Relaxed structures from a DFT study of Ag on Zr's site in ZrSiO4 (I41/amd)

They can include metastable forms and reference structures, such as a clean host or a free molecule. Learned potentials proposed many of the starting structures, and made any amorphous part.

A periodic cell (AgO64Si16Zr15, charge -3), relaxed in DD-RSH-CAM with forces of up to 0.11 eV/Å left:
96
Lattice="6.6226 -6.6226 5.988 6.6226 6.6226 5.988 -6.6226 -6.6226 5.988" pbc="T T T"
O -1.225 -1.657 2.692
O 1.226 -1.657 2.692
Si 0 -1.657 3.742
Zr 3.321 1.664 3.742
O 3.296 -2.865 4.146
O 3.296 -0.447 4.146
O 0 -2.882 4.792
O 0 -0.432 4.792
Zr 0.002 -4.966 5.247
Si 3.243 -1.657 5.232
O -4.506 -4.971 5.648
O 4.507 -4.97 5.649
O 4.506 1.657 5.649
O -2.099 -4.961 5.672
O 2.1 -4.961 5.673
O 2.1 1.647 5.672
O 1.981 -1.656 6.234
O 4.342 -1.656 6.367
Si -3.315 -4.964 6.735
Si 3.316 -4.964 6.736
Ag 6.623 -1.656 6.736
Si 3.315 1.651 6.736
Zr 6.622 4.967 6.721
Zr 0 -1.656 6.751
O 6.624 -3.938 7.105
O 0 -3.765 7.144
O 6.623 0.626 7.104
O 6.623 -6.298 7.238
O 0 -6.17 7.174
O 6.623 2.985 7.238
O -3.318 -6.18 7.799
O 3.319 -6.18 7.799
O -3.309 -3.773 7.823
O 3.309 -3.773 7.823
O 3.309 0.46 7.824
O 3.319 2.866 7.8
Zr -3.314 -8.279 8.226
Zr 3.314 -8.279 8.225
Si 0.001 -4.957 8.239
Si 6.623 -5.036 8.24
Zr 3.38 -1.658 8.212
Si 6.623 1.723 8.24
O -1.217 -8.28 8.597
O 1.218 -8.28 8.598
O -1.215 -1.657 8.657
O 1.216 -1.657 8.658
O 5.288 -1.657 8.907
O 7.958 -1.657 8.908
O 5.414 -4.984 9.326
O 7.833 -4.984 9.326
O -1.232 -4.918 9.275
O 1.232 -4.918 9.276
O 5.413 1.671 9.326
O 7.832 1.671 9.326
Si 0 -8.28 9.694
Zr 3.304 -4.959 9.728
Si 0 -1.657 9.73
Zr 3.301 1.646 9.73
Zr 9.943 1.646 9.732
Si 6.623 -1.657 9.765
O 3.328 -9.488 10.134
O 3.327 -7.07 10.134
O 3.262 -2.888 10.184
O 9.984 -2.888 10.184
O 3.262 -0.426 10.183
O 9.984 -0.425 10.183
O 0 -9.614 10.553
O 0 -6.944 10.552
O 0 -2.871 10.803
O 0 -0.442 10.802
O 6.623 -2.874 10.863
O 6.622 -0.44 10.862
Zr 0 -11.522 11.247
Si 3.38 -8.279 11.22
Zr -0.001 -5.036 11.244
Zr 6.623 -4.971 11.233
Si 3.301 -1.656 11.221
Si 9.945 -1.656 11.221
O 2.116 -4.966 11.636
O 4.523 -4.975 11.66
O 4.642 -8.279 12.222
O 2.109 -1.656 12.315
O 4.513 -1.657 12.287
O 8.732 -1.657 12.286
O 11.137 -1.657 12.315
O 2.282 -8.279 12.355
Si 3.308 -4.972 12.724
Zr 6.623 -1.656 12.724
O 6.623 -6.17 13.132
O 6.623 -3.766 13.16
O 3.313 -6.162 13.812
O 3.304 -3.757 13.788
Zr 3.244 -8.279 14.202
Si 6.623 -4.979 14.227
O 5.391 -5.017 15.264
O 7.854 -5.017 15.264

A periodic cell (AgO64Si16Zr15, charge -1), relaxed in DD-RSH-CAM with forces of up to 0.13 eV/Å left:
96
Lattice="6.6226 -6.6226 5.988 6.6226 6.6226 5.988 -6.6226 -6.6226 5.988" pbc="T T T"
O -1.204 -1.658 2.644
O 1.203 -1.658 2.644
Si -0.001 -1.657 3.725
Zr 3.319 1.663 3.74
O 3.319 -2.863 4.155
O 3.319 -0.451 4.155
O -0.001 -2.876 4.785
O -0.001 -0.438 4.784
Zr 0.001 -4.976 5.248
Si 3.318 -1.657 5.247
O -2.104 -4.964 5.659
O 2.104 -4.964 5.659
O -4.518 -4.948 5.651
O 4.519 -4.947 5.652
O 4.519 1.634 5.652
O 2.103 1.65 5.659
O 2.071 -1.657 6.282
O 4.459 -1.656 6.386
Si -3.316 -4.961 6.732
Si 3.317 -4.961 6.732
Zr -0.001 -1.655 6.73
Si 3.316 1.647 6.732
Zr 6.622 4.966 6.724
Ag 6.624 -1.658 6.983
O 0 -3.748 7.134
O 6.624 -3.645 7.106
O 6.624 0.333 7.106
O 0 -6.156 7.171
O 6.623 -6.068 7.155
O 6.622 2.756 7.155
O -3.321 -6.172 7.807
O 3.321 -6.173 7.806
O -3.301 -3.763 7.817
O 3.301 -3.762 7.817
O 3.302 0.449 7.817
O 3.321 2.859 7.807
Zr -3.301 -8.279 8.226
Zr 3.3 -8.279 8.226
Si 0 -4.94 8.227
Si 6.623 -4.87 8.232
Zr 3.317 -1.658 8.236
Si 6.623 1.557 8.232
O -1.213 -8.279 8.606
O 1.211 -8.279 8.606
O -1.203 -1.657 8.651
O 1.204 -1.657 8.652
O 5.337 -1.657 8.86
O 7.915 -1.657 8.869
O -1.219 -4.91 9.284
O 1.219 -4.909 9.285
O 5.414 -4.888 9.304
O 7.832 -4.888 9.304
O 5.413 1.576 9.303
O 7.832 1.576 9.304
Si -0.001 -8.279 9.703
Zr 3.305 -4.96 9.727
Si 0 -1.657 9.737
Zr 3.301 1.647 9.727
Zr 9.943 1.646 9.729
Si 6.624 -1.657 9.818
O 3.302 -9.485 10.144
O 3.301 -7.073 10.145
O 3.265 -2.875 10.17
O 9.984 -2.876 10.171
O 3.266 -0.439 10.169
O 9.983 -0.438 10.171
O 0 -9.588 10.599
O 0 -6.971 10.601
O 0 -2.86 10.824
O 0 -0.454 10.824
O 6.621 -2.869 10.889
O 6.621 -0.444 10.888
Zr 0 -11.525 11.18
Si 3.301 -8.279 11.236
Zr -0.001 -5.034 11.179
Zr 6.622 -4.961 11.235
Si 3.292 -1.657 11.229
Si 9.955 -1.657 11.228
O 2.104 -4.988 11.639
O 4.519 -4.973 11.647
O 4.548 -8.279 12.271
O 2.089 -1.657 12.312
O 4.502 -1.656 12.298
O 8.744 -1.657 12.297
O 11.156 -1.657 12.313
O 2.159 -8.279 12.375
Si 3.306 -4.976 12.72
Zr 6.622 -1.657 12.751
O 6.622 -6.187 13.121
O 6.623 -3.78 13.158
O 3.319 -6.173 13.805
O 3.3 -3.764 13.795
Zr 3.306 -8.279 14.227
Si 6.623 -4.996 14.214
O 5.405 -5.028 15.272
O 7.84 -5.028 15.273

A periodic cell (AgO64Si16Zr15, charge -1), relaxed in DD-RSH-CAM with forces of up to 0.31 eV/Å left:
96
Lattice="6.6226 -6.6226 5.988 6.6226 6.6226 5.988 -6.6226 -6.6226 5.988" pbc="T T T"
O -1.208 -1.657 2.666
O 1.222 -1.657 2.667
Si 0.005 -1.657 3.728
Zr 3.318 1.663 3.739
O 3.329 -2.861 4.178
O 3.328 -0.452 4.178
O 0.002 -2.869 4.797
O 0.002 -0.444 4.797
Zr 0 -4.951 5.245
Si 3.313 -1.657 5.263
O -4.509 -4.98 5.647
O -2.099 -4.971 5.661
O 2.095 -4.961 5.663
O 4.506 -4.97 5.651
O 2.096 1.648 5.663
O 4.506 1.656 5.651
O 2.051 -1.656 6.293
O 4.427 -1.657 6.433
Si -3.312 -4.973 6.734
Si 3.308 -4.965 6.732
Zr -0.031 -1.658 6.72
Si 3.308 1.651 6.733
Zr 6.626 4.967 6.725
Ag 6.587 -1.657 6.793
O 6.597 -3.792 7.107
O -0.003 -3.748 7.142
O 6.598 0.479 7.107
O -0.002 -6.158 7.174
O 6.627 -6.198 7.178
O 6.628 2.885 7.178
O -3.315 -6.184 7.809
O 3.316 -6.173 7.808
O -3.303 -3.77 7.811
O 3.292 -3.761 7.813
O 3.291 0.447 7.813
O 3.315 2.86 7.809
Zr -3.302 -8.278 8.234
Zr 3.312 -8.278 8.227
Si 6.619 -4.96 8.218
Si -0.002 -4.945 8.237
Zr 3.195 -1.657 8.199
Si 6.62 1.647 8.218
O -1.211 -8.28 8.61
O 1.216 -8.28 8.608
O -1.221 -1.657 8.644
O 1.176 -1.657 8.652
O 7.917 -1.658 8.813
O 5.355 -1.653 8.932
O -1.224 -4.915 9.29
O 1.223 -4.909 9.286
O 5.415 -4.947 9.31
O 7.826 -4.945 9.307
O 5.416 1.634 9.31
O 7.826 1.632 9.307
Si 0.004 -8.28 9.707
Zr 3.302 -4.973 9.727
Si -0.033 -1.657 9.742
Zr 9.94 1.645 9.729
Zr 3.305 1.659 9.729
Si 6.765 -1.656 9.86
O 3.307 -9.487 10.142
O 3.307 -7.072 10.142
O 3.317 -2.857 10.135
O 3.318 -0.458 10.134
O 9.963 -2.876 10.166
O 9.962 -0.438 10.165
O -0.002 -9.588 10.606
O -0.002 -6.972 10.606
O -0.011 -2.867 10.809
O -0.011 -0.447 10.808
O 6.65 -2.877 10.88
O 6.651 -0.436 10.881
Zr -0.004 -11.536 11.219
Si 3.312 -8.28 11.228
Zr -0.004 -5.024 11.218
Zr 6.623 -4.984 11.232
Si 3.314 -1.657 11.223
Si 9.953 -1.657 11.223
O 2.115 -4.957 11.636
O 4.523 -4.966 11.65
O 4.566 -8.279 12.256
O 2.107 -1.657 12.294
O 4.524 -1.657 12.291
O 8.739 -1.657 12.292
O 11.146 -1.657 12.314
O 2.189 -8.28 12.365
Si 3.31 -4.964 12.723
Zr 6.628 -1.656 12.774
O 6.62 -6.188 13.13
O 6.621 -3.779 13.162
O 3.32 -6.167 13.801
O 3.308 -3.752 13.798
Zr 3.302 -8.28 14.197
Si 6.621 -4.992 14.226
O 5.399 -5.022 15.277
O 7.847 -5.027 15.274

A periodic cell (AgO64Si16Zr15, charge +1, net moment 2 μB), relaxed in HSE06 with forces of up to 0.19 eV/Å left:
96
Lattice="6.6226 -6.6226 5.988 6.6226 6.6226 5.988 -6.6226 -6.6226 5.988" pbc="T T T"
O -1.213 -1.639 2.69
O 1.214 -1.639 2.69
Zr 3.304 1.645 3.739
Si 0 -1.634 3.769
O 3.36 -2.883 4.139
O 3.368 -0.448 4.166
O 0 -2.853 4.844
O 0 -0.417 4.837
Si 3.363 -1.679 5.222
Zr 0 -4.96 5.275
O -4.539 -4.967 5.659
O -2.105 -4.964 5.665
O 2.105 -4.964 5.665
O 4.54 -4.967 5.659
O 2.123 1.64 5.651
O 4.583 1.601 5.719
O 2.174 -1.661 6.317
O 4.603 -1.738 6.323
Ag 6.623 -1.84 6.371
Si -3.322 -4.97 6.741
Si 3.323 -4.97 6.741
Zr 0 -1.639 6.743
Si 3.32 1.633 6.749
Zr 6.623 5.012 6.768
O 6.623 -3.753 7.069
O 0 -6.162 7.152
O 6.623 -6.141 7.18
O 0 -3.741 7.171
O 6.623 0.491 7.212
O 6.623 2.923 7.159
O -3.331 -6.188 7.817
O 3.332 -6.188 7.817
O -3.313 -3.767 7.831
O 3.313 -3.767 7.831
O 3.33 0.424 7.83
O 3.304 2.861 7.809
Zr -3.327 -8.285 8.218
Zr 3.327 -8.285 8.218
Si 0 -4.961 8.237
Si 6.623 -4.902 8.241
Zr 3.361 -1.674 8.279
Si 6.623 1.794 8.298
O -1.226 -8.207 8.593
O 1.226 -8.206 8.593
O -1.213 -1.645 8.633
O 1.213 -1.645 8.633
O 5.318 -1.648 8.805
O 7.928 -1.648 8.805
O -1.207 -4.987 9.327
O 1.208 -4.987 9.327
O 5.41 -4.916 9.313
O 7.836 -4.916 9.313
O 5.394 1.704 9.315
O 7.852 1.704 9.315
Si 0 -8.231 9.61
Zr 3.319 -4.977 9.727
Si 0 -1.656 9.703
Si 6.623 -1.633 9.723
Zr 3.296 1.635 9.736
Zr 9.949 1.635 9.736
O 3.263 -9.506 10.127
O 3.255 -7.071 10.154
O 3.229 -2.902 10.184
O 10.017 -2.902 10.184
O 3.248 -0.442 10.177
O 9.999 -0.442 10.177
O 0.001 -9.599 10.535
O 0 -7.116 10.812
O 0 -2.865 10.792
O 6.623 -2.852 10.832
O 0 -0.461 10.814
O 6.623 -0.408 10.821
Zr 0 -11.683 11.213
Si 3.26 -8.301 11.21
Zr 0.001 -4.877 11.194
Zr 6.623 -4.934 11.237
Si 3.281 -1.668 11.236
Si 9.965 -1.668 11.236
O 4.501 -4.983 11.639
O 2.041 -5.022 11.707
O 2.02 -8.36 12.31
O 4.449 -8.283 12.305
O 2.072 -1.659 12.326
O 4.506 -1.663 12.293
O 8.74 -1.663 12.293
O 11.174 -1.659 12.326
Si 3.303 -4.99 12.737
Zr 6.623 -1.634 12.655
O 6.623 -6.171 13.13
O 6.623 -3.733 13.156
O 3.293 -6.198 13.818
O 3.319 -3.762 13.797
Si 6.623 -4.964 14.21
Zr 3.262 -8.296 14.267
O 5.412 -4.995 15.292
O 7.833 -4.995 15.292

A periodic cell (AgO64Si16Zr15, charge +1, net moment 2 μB), relaxed in DD-RSH-CAM:
96
Lattice="6.6226 -6.6226 5.988 6.6226 6.6226 5.988 -6.6226 -6.6226 5.988" pbc="T T T"
O -1.206 -1.64 2.694
O 1.207 -1.638 2.694
Zr 3.303 1.647 3.74
Si 0.001 -1.631 3.773
O 3.37 -2.875 4.142
O 3.377 -0.456 4.169
O 0.002 -2.841 4.848
O 0 -0.423 4.839
Si 3.379 -1.679 5.226
Zr 0 -4.958 5.288
O -4.534 -4.977 5.662
O -2.115 -4.965 5.669
O 2.115 -4.965 5.668
O 4.534 -4.976 5.662
O 2.136 1.641 5.65
O 4.584 1.611 5.718
O 2.196 -1.66 6.319
O 4.624 -1.746 6.315
Ag 6.624 -1.841 6.374
Si -3.324 -4.972 6.743
Si 3.324 -4.971 6.743
Zr 0 -1.639 6.745
Si 3.329 1.637 6.747
Zr 6.623 5.006 6.776
O 6.623 -3.773 7.057
O 0 -6.155 7.153
O 6.622 -6.15 7.179
O 0.001 -3.745 7.17
O 6.615 0.516 7.234
O 6.625 2.93 7.169
O -3.332 -6.181 7.819
O 3.333 -6.182 7.818
O -3.32 -3.776 7.833
O 3.319 -3.776 7.832
O 3.343 0.436 7.83
O 3.308 2.856 7.809
Zr -3.327 -8.284 8.218
Zr 3.328 -8.285 8.219
Si 0 -4.958 8.233
Si 6.623 -4.908 8.233
Zr 3.373 -1.674 8.279
Si 6.622 1.825 8.319
O -1.22 -8.203 8.58
O 1.221 -8.203 8.579
O -1.206 -1.648 8.633
O 1.206 -1.648 8.633
O 5.318 -1.651 8.824
O 7.924 -1.645 8.819
O -1.197 -4.982 9.324
O 1.198 -4.983 9.324
O 5.419 -4.921 9.308
O 7.828 -4.922 9.308
O 5.402 1.723 9.329
O 7.844 1.715 9.326
Si 0.001 -8.2 9.583
Zr 3.321 -4.976 9.727
Si 0 -1.661 9.698
Si 6.623 -1.634 9.729
Zr 3.294 1.638 9.738
Zr 9.95 1.638 9.737
O 3.253 -9.498 10.13
O 3.248 -7.078 10.157
O 3.23 -2.892 10.182
O 10.013 -2.892 10.182
O 3.247 -0.448 10.176
O 9.999 -0.448 10.176
O 0.001 -9.618 10.456
O 0.001 -7.144 10.812
O 0.001 -2.863 10.787
O 6.626 -2.845 10.838
O 0 -0.477 10.814
O 6.622 -0.419 10.829
Zr 0.001 -11.715 11.223
Si 3.245 -8.301 11.214
Zr 0 -4.865 11.183
Zr 6.623 -4.937 11.237
Si 3.278 -1.666 11.234
Si 9.968 -1.667 11.234
O 4.489 -4.98 11.639
O 2.041 -5.012 11.703
O 2.001 -8.368 12.303
O 4.427 -8.283 12.307
O 2.077 -1.658 12.325
O 4.495 -1.664 12.291
O 8.751 -1.661 12.292
O 11.17 -1.658 12.325
Zr 6.623 -1.638 12.649
Si 3.295 -4.986 12.735
O 6.623 -6.168 13.131
O 6.623 -3.748 13.155
O 3.282 -6.187 13.816
O 3.313 -3.767 13.797
Si 6.623 -4.971 14.21
Zr 3.25 -8.297 14.267
O 5.421 -4.997 15.295
O 7.824 -4.997 15.295
